First-principles data

compound; space group; case; method; remark; result; experiment
Cu2GeS3; Imm2; -1.2% uniaxial strain parallel to [001]; LDA; -; "density of states within about 0.2 eV of the Fermi level 0.095 states/eV per atom; energy relative to the unstrained cell 0.500 meV/atom; uniaxial stress, positive in tension -0.736 GPa"; -
Rb2AgInCl6 double perovskite; Fm-3m; -; LDA; doubtful; "mean electronic relative permittivity 3.787; long-wavelength refractive index (mean over directions) 1.946"; -
D022 TaNi3; I4/mmm; -3.6% biaxial strain in the (001) plane; HISS; -; calculated band gap 0.00 eV; -
ScInAl2N4; Cm; -; HSE12s; -; bulk modulus 233 GPa; -
luzonite-type InGa3N4; -; +1% uniaxial strain parallel to [110]; GFN1-xTB (tight binding); -; "energy relative to the unstrained cell 0.525 meV/atom; uniaxial stress, positive in tension 1.212 GPa"; -
SnZn4Se5; I-4; -; MACE-MPA-0 (machine-learned potential); -; lowest optical phonon at the zone centre (negative if imaginary) 42.53 cm⁻¹; -
Ca3Zn3BiP2H3; R3; -; PBEsol; -; elastic Debye temperature 353.5 K; -
HgMg3Se4; P-43m; -; PBEsol; -; calculated band gap 1.33 eV; -
Bi2GeO5; Cmc21; -; PET-OMAD-S (machine-learned potential); -; volume 14.4 Å³ per atom; volume = 14.46 Å³/atom (diffraction)
LiAgIn2S4; I-4; -; PBEsol; -; bulk modulus 49 GPa; -
MgHfN2; Pnma; -; r²SCAN; -; volume 13.0 Å³ per atom; -
BaNiF6; R-3; -; r²SCAN; without LO-TO splitting; highest zone-center phonon 675 cm⁻¹; -
Zr3CoNi2Si3; P-62m; -; HSE06; -; density of states within about 0.2 eV of the Fermi level 0.455 states/eV per atom; -
MgPbP2O8; C2/m; -; PBEsol; doubtful; "mean electronic relative permittivity 3.854; mean lattice thermal conductivity at 300 K 5.209 W/(m K); mean lattice thermal conductivity at 300 K with a single isotope of each element 5.228 W/(m K); long-wavelength refractive index (mean over directions) 1.963"; -
Hf4InB2P; P-6m2; at the lattice parameters of Nb4InB2P; r²SCAN; -; "mean distance to the nearest neighbour 2.408 Å; mean distance from the Hf site to its first shell of neighbours 2.383 Å"; -
MgZn2S2Se; I-4m2; -; r²SCAN; -; electron effective mass 0.20 electron masses; -
Ti3Ir2NiGa2Al; Amm2; -; SevenNet-0 (machine-learned potential); -; bulk modulus 141 GPa; -
CaCuAs; P63/mmc; -; HISS; -; calculated band gap 0.88 eV; -
Mg4Te3Se; Amm2; -; RS-DDH; -; calculated band gap 3.23 eV; -
In2Ga3P4Sb; Cm; -; r²SCAN; -; formation energy -0.38 eV per atom; -
Mg2Zn3Se2Te3; R3m; -; HSE06; -; volume 28.2 Å³ per atom; -
Al2ScSn; P4/mmm; at the lattice parameters of Mg2ScSn; HSE06; -; calculated band gap 0.00 eV; -
Sr6HfO8; Fm-3m; -; SevenNet-0 (machine-learned potential); -; "longitudinal speed of sound in a polycrystal 5.430 km/s; transverse speed of sound in a polycrystal 3.088 km/s; elastic Debye temperature 392.4 K"; -
CdZn3Se4; R3m; +2.4% biaxial strain parallel to (11-20); evGW0@r²SCAN; -; calculated band gap 1.81 eV; CdZn3Se4 (alloy, F-43m): band gap = 2.46 eV (film, 15 K, photoluminescence)
Sr3In4O9; R3; -; HSE06; -; "density 6.149 g/cm³; mean distance to the nearest neighbour 2.206 Å; lattice constant a 5.777 Å; lattice constant c 24.28 Å; mean distance from the In site to its 6 nearest neighbours 2.194 Å"; -
L12 CrPd3; Pm-3m; -1% uniaxial strain along [001]; r²SCAN; -; "density 10.46 g/cm³; mean distance to the nearest neighbour 2.745 Å; shortest distance from Pd to its first shell of neighbours 2.745 Å; longest distance from Pd to its first shell of neighbours 2.765 Å; mean transverse strain 0.414 %"; -
Ti6Co4CuAg; I4/mmm; -; optPBE-vdW; -; magnetic moment 0.33 μB per atom; -
NbTiGeSi3; C2; -; r²SCAN+D3(BJ); -; formation energy -0.53 eV per atom; -
Li4Cl3Br; Pm-3m; -1.2% biaxial strain in the (001) plane; DSH+SOC; -; calculated band gap 8.95 eV; -
Pb4Se2STe; Cm; -1% uniaxial strain parallel to [001]; HSE06; -; longest distance from S to its first shell of neighbours 3.063 Å; -
NiAs-type TiAs; -; at 2 GPa; r²SCAN; -; phonon-limited resistivity at 300 K 33.0 μΩ cm; -
Ba4CuZn; P4/mmm; -; rVV10; -; density of states within about 0.2 eV of the Fermi level 1.182 states/eV per atom; -